| compound | space group | case | functional | remark | result | experiment |
|---|---|---|---|---|---|---|
| ceric oxide | I41/amd | - | DFT-LDA | without LO-TO splitting | highest zone-center phonon 484 cm⁻¹ | CeO2 (cubic fluorite, Fm-3m): highest zone-centre phonon 464 cm⁻¹ (ceramic, 300 K, Raman scattering) |
| ordered W0.5Mo0.5O3 | P4/mmm | - | r2SCAN meta-GGA | - | calculated band gap 0.2 eV | - |
| Ni3Co2Si10 | R-3m | +0.8% isotropic strain within the (0001) plane | SevenNet-l3i5 (machine-learned potential) | - | energy relative to the unstrained cell 0.966 meV/atom; mean in-plane stress, positive in tension 1.491 GPa | - |
| Ti2LaKO6 | Pmm2 | - | DFT (PBEsol) | - | longest distance from O to its first shell of neighbours 1.999 Å | - |
| Nb3Zr3CN5 | Cm | - | DFT (PBEsol) | - | density of states within about 0.4 eV of the Fermi level 0.354 states/eV per atom | - |
| rock-salt LuTe | Fm-3m | - | DFT (PBEsol) | - | density of states within about 0.2 eV of the Fermi level 0.540 states/eV per atom; mean Fermi velocity 8.298 10⁵ m/s | - |
| AuInTe | P63/mmc | - | DFT (PBEsol) | - | volume 26 Å³ per atom | - |
| PtRu7 | Im-3m | - | PET-OMat-S (machine-learned potential) | - | volume 14 Å³ per atom | - |
| Hf3MoSi4 | Pm | - | DFT (PBEsol) | - | magnetic moment 0.1 μB per atom | - |
| ZnCd3S3Se | Pm | +2.25% uniaxial strain parallel to [010] | GLLB-SC | - | electron effective mass 0.15 electron masses | - |
| silver(I) iodate | P63 | - | DFT (PBEsol) | - | electron effective mass 0.91 electron masses | - |
| chalcopyrite CdSnAs2 | I-42d | - | DFT-LDA | - | volume 27 Å³ per atom | - |
| K5Cl4I | R-3m | at 2 GPa | PET-OMat-S (machine-learned potential) | - | volume 31 Å³ per atom | - |
| SnSi4C5 | P3m1 | +1% biaxial strain in the (11-20) plane | GFN1-xTB (tight binding) | - | volume 12 Å³ per atom | - |
| ordered NiAs0.5Sb0.5 | P-6m2 | at 8 GPa | DFT (PBEsol) | - | density of states within about 0.2 eV of the Fermi level 0.461 states/eV per atom; mean Fermi velocity 6.246 10⁵ m/s | - |
| Ag2KCs3As2 | Pm | - | PET-OMat-S (machine-learned potential) | - | volume 37 Å³ per atom | - |
| ordered Mg0.75Hg0.25Se | Pm | - | PET-OMat-S+D3(BJ) (machine-learned potential) | - | lowest optical phonon at the zone centre (negative if imaginary) 24.47 cm⁻¹ | - |
| SnGeS4 | P2/m | +4.5% shear strain between [010] and [001] | PBE+D3(BJ) | - | electron effective mass 0.38 electron masses | - |
| PbTiO2Se | P4/mmm | - | DFT (PBE) | - | volume 17 Å³ per atom | - |
| ZnKP | P63/mmc | (0001) plane strained biaxially by +2%, remaining dimensions unchanged | GW (G₀W₀@PBEsol) | - | calculated smallest direct gap 1.321 eV | - |
| NiCu2Se3 | P-6m2 | at 1.5 GPa | rVV10 | doubtful | magnetic moment 0.1 μB per atom | - |
| tungsten(VI) sulfide | P6/mmm | - | DFT (PBEsol) | doubtful | density of states within about 0.4 eV of the Fermi level 0.541 states/eV per atom | - |
| Sb2SeTe2 | - | nanosheet, in-plane strain: -0.8%, biaxial | WC | doubtful | electron affinity 4.0 eV | - |
| NiW3 | Pm-3m | - | PET-OMat-S (machine-learned potential) | - | formation energy 0.2 eV per atom | - |